Calculated properties

Task: estimate the v2-sregTM result for NbWMo₂Se₈ (space group No. 8).
Answer: density of states within about 0.4 eV of the Fermi energy 0.327 states/eV per atom

Q: What does r²SCAN+SOC give for the (100) surface of MoSi2-type Au2Al (space group I4/mmm) (10.0 Å film)?
A: The work function Φ is 4.6 eV.

Q: What does r²SCAN give for a (010) slab of SnGeTe₂ (space group No. 8) (6.4 Å thick film)?
A: The valence band maximum below the vacuum level is 4.9 eV.

Task: estimate the HISS result for Hf6Zr2C4N (space group C2/m).
Answer: average volume per atom 15 Å^3/atom

Task: estimate the GGA-PBEsol result for neutral V_Ag in Ag₃Cu₄ (space group No. 146) (supercell of 28 atoms).
Answer: density of states within about 0.4 eV of the Fermi energy 0.296 states/eV per atom

Q: What does B3LYP give for neutral V_Si in SrSi2-type BaSi₂ (supercell of 48 atoms) (remark: doubtful)?
A: The theoretical largest gap near EF is 0.467 eV and the theoretical energy separation between the highest filled and lowest empty states is 0.467 eV.
In the lab, undoped BaSi2 (Pnma) shows a band gap of 1.24 eV (diffuse reflectance).

Task: estimate the evGW0@r²SCAN result for WSTe (space group No. 160).
Answer: theoretical bandgap energy 0.8 eV

Task: estimate the r²SCAN result for a (100) slab of AgZn₂BO₄ (space group No. 121) (7.1 Å thick film).
Answer: electron affinity χ 5.6 eV